Q: What does r2SCAN meta-GGA give for InSnO3 (P-31m) ((0001) in-plane biaxial strain of -2.4%, no out-of-plane cell relaxation)?
A: The median energy of the optical transitions is 7.265 eV, the energy relative to the unstrained cell is 16.75 meV/atom and the mean in-plane stress, positive in tension is -6.411 GPa.

Q: What does DFT (PBEsol) give for HfTiFe3P2 (R3m)?
A: The volume is 12.4 Å³ per atom.

Task: estimate the AM05 result for CaY3Al8 (R3m) ((0001)-plane biaxial strain: -1%).
Answer: density of states within about 0.4 eV of the Fermi level 0.543 states/eV per atom

Q: What does DFT (PBEsol) give for MoPt3 (Pmmn)?
A: The calculated band gap is 0.00 eV.

Q: What does r2SCAN meta-GGA give for CsCl-type PdIn ((110)-plane biaxial strain: +2.4%)?
A: The volume is 17.9 Å³ per atom.

Q: What does r2SCAN meta-GGA give for Nb3SnS5Se3 (P3m1) (pressure: 2 GPa)?
A: The density of states within about 0.4 eV of the Fermi level is 0.475 states/eV per atom.

Task: estimate the rSCAN result for MgPbBi2 (P4/mmm) (remark: doubtful: it includes the strain energy of another functional's geometry).
Answer: energy of formation 0.00 eV per atom

Q: What does r2SCAN meta-GGA give for Fe2Pt3Mn2 (C2/m) (remark: not the ground state)?
A: The net moment is 2.15 μB per atom.

Q: What does DFT-LDA give for Nb5CN4 (R-3m)?
A: The calculated band gap is 0.00 eV.

Task: estimate the HLE17 result for Ti3PtS8 (R-3m) (pressure: 1.5 GPa).
Answer: calculated smallest direct gap 0.260 eV

Task: estimate the DFT (PBEsol) result for In2CS (I-42d) (ε_[110] = +1.5%, uniaxial).
Answer: mean electron mass 0.07 electron masses

Task: estimate the PET-OMat-S (machine-learned potential) result for FePd4Ni4 (I4/mmm) ((110)-plane biaxial strain: +3%).
Answer: energy relative to the unstrained cell 11.55 meV/atom and mean in-plane stress, positive in tension 4.382 GPa

Task: estimate the SCAN result for Al3S4 (Cmmm) (remark: doubtful: it includes the strain energy of another functional's geometry).
Answer: energy of formation -1.08 eV per atom

Q: What does DFT-LDA give for In6AsN5 (P31m) (remark: doubtful: it includes the strain energy of another functional's geometry)?
A: The energy of formation is -0.10 eV per atom.

Q: What does DFT (PBEsol) give for L12 FePt3 (Pm-3m) (+0.8% biaxial strain in the (001) plane) (remark: not the ground state)?
A: The density is 18.44 g/cm³, the mean distance to the nearest neighbour is 2.725 Å, the shortest distance from Fe to its first shell of neighbours is 2.725 Å, the longest distance from Fe to its first shell of neighbours is 2.749 Å and the strain normal to the (001) plane is -0.927 %.
In experiments on unstrained FePt3 (isoferroplatinum, Pm-3m), the density is 18.41 g/cm³ (calculated from X-ray cell).

Task: estimate the PET-OMat-S (machine-learned potential) result for TiVCr2N4 (Pmm2) (pressure: 3 GPa).
Answer: volume 8.8 Å³ per atom

Task: estimate the r2SCAN meta-GGA result for Zr3Hf2TiGe2P (Ama2).
Answer: energy of formation -0.95 eV per atom

Q: What does DFT (PBEsol) give for Mn3Fe2Pd (P3m1) (remark: not the ground state; doubtful)?
A: The density of states within about 0.2 eV of the Fermi level is 1.202 states/eV per atom, the spin polarisation near the Fermi level is -1.30 %, the shear modulus (Hill average) is 130.3 GPa, the Young's modulus (Hill average) is 326.0 GPa, the elastic constant C11 is 444.4 GPa and the elastic constant C12 is 135.5 GPa.

Task: estimate the DFT (PBEsol) result for In2AlSb2As (Cm) (remark: doubtful: the gap is so narrow that the bands may be crossed or inverted).
Answer: calculated smallest direct gap 0.061 eV

Q: What does SevenNet-0 (machine-learned potential) give for orthorhombic CsPbBr3?
A: The energy of formation is -1.44 eV per atom.

Task: estimate the DFT (PBEsol) result for La4RhAg2In (R-3m).
Answer: volume 25.8 Å³ per atom

Task: estimate the r2SCAN-L result for Rh3Zn2Bi (P-3m1).
Answer: density of states within about 0.2 eV of the Fermi level 0.508 states/eV per atom

Task: estimate the SCAN result for ZrIrCuIn (F-43m) (remark: doubtful: it includes the strain energy of another functional's geometry).
Answer: energy of formation -0.55 eV per atom

Task: estimate the vdW-DF3-opt2 result for YScZnIn (P-43m) (remark: doubtful: it includes the strain energy of another functional's geometry).
Answer: energy relative to the F-43m order -8.163 meV/atom

Task: estimate the HLE17 result for AlWTiHf2N5 (Imm2) (+2% [010] uniaxial strain, lateral dimensions fixed).
Answer: density of states within about 0.2 eV of the Fermi level 0.446 states/eV per atom

Task: estimate the DFT (PBEsol) result for Sr4PBiSe (I4mm).
Answer: calculated band gap 0.22 eV

Q: What does HSEsol give for an atomically thin sheet of ZnCl2 (in-plane strain: +0.75%, biaxial)?
A: The calculated smallest direct gap is 6.173 eV.

Task: estimate the PET-OMat-S (machine-learned potential) result for YGe3 (Cmcm) (at 2 GPa).
Answer: bulk modulus 81 GPa

Q: What does SCAN give for SrI2 (P63/mmc)?
A: The volume is 38.9 Å³ per atom.
Experiment gives SrI2 (Pbca) a volume of 41.18 Å³/atom (diffraction).

Q: What does HSE06+D3 give for C7H5Br2NO2 (P-1) (at 3 GPa)?
A: The longest distance from N to its first shell of neighbours is 1.363 Å and the change in volume is -15.65 %.

Q: What does mBJ give for wolframite-type InVO4 (P2/c) (+2% biaxial strain in the (100) plane, other dimensions held)?
A: The hole mass (harmonic mean over directions) is 1.672 m_e.

Task: estimate the HSE06+D3 result for CSe2 (P42/mnm) (pressure: 0.5 GPa).
Answer: calculated band gap 2.96 eV